Computed values

r2SCAN+rVV10 gives LiBaMg11 (space group C2/m) a ΔHf of -0.04 eV atom⁻¹.

G0W0 from r2SCAN (with r2SCAN's spin-orbit coupling added) gives LaGaTe₂ (space group P2₁/m) a calculated G0W0+SOC direct band gap of 1.72 eV and a smallest vertical gap minus band gap by single-shot GW including spin-orbit effects of 0.07 eV.

optB86b-vdW predicts that Rb₂AgBiCl₆ (space group Fm-3m) has an average volume per atom of 30.5 Å^3/atom.

DFT (r2SCAN) predicts that Sc₈Ti₉RhB₃₆ (space group R-3m) has a bulk modulus B of 228 GPa.

DFT (r2SCAN) predicts that Cu₂HgGeTeSe₃ (space group Cm) has a bulk modulus B of 60 GPa.

DFT (r2SCAN) gives Sc₂ZrN₃ (space group Immm) an average volume per atom of 11.6 Å^3/atom.

DFT (r2SCAN) gives NdRh₂As (space group Cmcm) a bulk modulus B of 145 GPa.

DFT (r2SCAN) predicts that MnCuAl₂ (space group P4/mmm) has a lowest energy change on exchanging the positions of two dissimilar atoms of 0.74 eV.

HSE06+D3 predicts that Ga₄GeSb₂Se (space group I-42m) has a ΔHf of -0.23 eV atom⁻¹.

r2SCAN+rVV10 predicts that BiCo₂O₆ (space group P-31m) has a calculated E_gap of 0.00 eV.

DFT (r2SCAN) predicts that LaAsO₃ (space group P2₁/m) has a shear modulus of 47 GPa and a modulus of elasticity of 124 GPa.

DFT (r2SCAN) gives CaCu2O4 (space group I41/a) (element: O, face: (1 0 1)) a surface V_O formation energy of 0.24 eV.

B3LYP predicts that Ca₇Zn₂₄GeO₃₂ (space group P1) (non-spin-polarized) has a calculated E_gap of 0.21 eV.

hybrid DFT (HSE06) gives dolomite-type MgCd(CO3)2 (space group R-3) a calculated minimum direct band gap of 6.60 eV.

G0W0 from HSE06 predicts that ZnInAsSe (space group R3m) (start: HSE06) has a lowest direct HSE06+G0W0 bandgap of 1.39 eV and a G0W0 offset of the lowest direct gap above the band gap (HSE06 starting point) of 0.00 eV.

DFT (r2SCAN) predicts that a dilute W solute in AlB2-type TaB2 (space group P6/mmm) has a solution enthalpy ΔH_sol of tungsten of 0.60 eV, a W solution enthalpy at saturation of 0.94 eV and a W-induced volume change per dopant atom of -1.1 Å3.

r2SCAN+D4 predicts that SbTe₂ (space group P-3m1) has a D_calc of 6.49 g/cc, an energy relative to the most stable decomposition products of 68 meV/atom and a density of states at the Fermi level of 0.68 per eV per atom.

r2SCANh predicts that Bi₈Cd₁₆Sb₇AsO₄₈ (space group R3) (remark: with spin-orbit coupling) has an energy relative to the most stable decomposition products of 53 meV/atom.

DFT (r2SCAN) predicts that ZnZr6N3 (space group P21/m) has a ΔHf of -1.24 eV atom⁻¹.

DFT (r2SCAN) gives Ti₅NbMn₄ (space group P4/mmm) (non-spin-polarized) a D_calc of 6.57 g/cc, a cohesive energy of 4.31 eV atom⁻¹ and a density of states at the Fermi level of 0.972 per eV per atom.

DFT (r2SCAN) gives CaB₅O₇F₃ (space group Cmc2₁) a total magnetic moment per atom of 0.00 μB per atom.

hybrid DFT (HSE06) gives MgCdZn₂O₄ (space group Pmn2₁) a ΔHf of -1.70 eV atom⁻¹.

r2SCAN+rVV10 gives the (10-10) surface of AlSiO3 (space group P-31m) an EA (semi-local DFT) of 0.45 eV and a VBM depth below vacuum (semi-local functional) of 6.28 eV.

DFT (r2SCAN) predicts that Cu4SnGe (space group P-6m2) has a total magnetic moment per atom of 0.00 μB per atom.

DFT (r2SCAN) predicts that FeCo₈ (space group I4/mmm) (face: (0 0 1)) has a mean specific surface energy of the Wulff polyhedron of 2.51 J m-2, a percentage area of the main crystallographic form in the equilibrium habit of 43 %, a flatness of the Wulff polyhedron of 1, an elongation of the Wulff polyhedron of 1.01, a sphericity of the equilibrium crystal shape of 0.96 and a nanoparticle formation energy (size 5 nm) of 0.210 eV atom⁻¹.

r2SCAN+U predicts that tetragonal La2CoO4 (space group I4/mmm) has a largest atom-resolved magnetic moment of 2.44 μ_B, a volume magnetization μ0M of 0.00 T and an energetic preference for ferromagnetism over the lowest-lying alternative ordering of -141 meV per magnetic atom. Measurements on La2CoO4 (Cmce) find an ordered moment of 2.9 μB (for Co).

DFT-PBEsol predicts that Ni₂B(321) (space group I4/mcm) (non-spin-polarized) has a surface energy σ of 2.70 J m-2.

r2SCAN+rVV10 predicts that NaCl-type CeP has an average volume per atom of 25.6 Å^3/atom. As measured, CeP (Fm-3m) has a volume of 25.63 Å³/atom (diffraction).

DFT (r2SCAN) predicts that Ti₂NiB₂ (space group P4/mbm) has a mean specific surface energy of the Wulff polyhedron of 2.796 J m-2, a percentage area of the main crystallographic form in the equilibrium habit of 47 %, a flatness of the Wulff polyhedron of 1, an elongation of the Wulff polyhedron of 1.05, a sphericity of the equilibrium crystal shape of 0.94 and a nanoparticle formation energy (size 5 nm) of -0.540 eV atom⁻¹.

rev-vdW-DF2 predicts that ZrTaS₄ (space group P2/m) has a sliding energy barrier of 3.14 meV/Å^2 and an energy barrier for interlayer sliding at the more resistant gap if two exist of 3.14 meV/Å^2.

DFT (r2SCAN) predicts that SrP (space group P-62m) has a shear modulus of 29 GPa and a modulus of elasticity of 73 GPa.

r2SCAN+rVV10 gives Sr₂MgSb₂ (space group Cmc2₁) an elongation of the Wulff polyhedron of 1.07 and a mean specific surface energy of the Wulff polyhedron of 0.74 J m-2.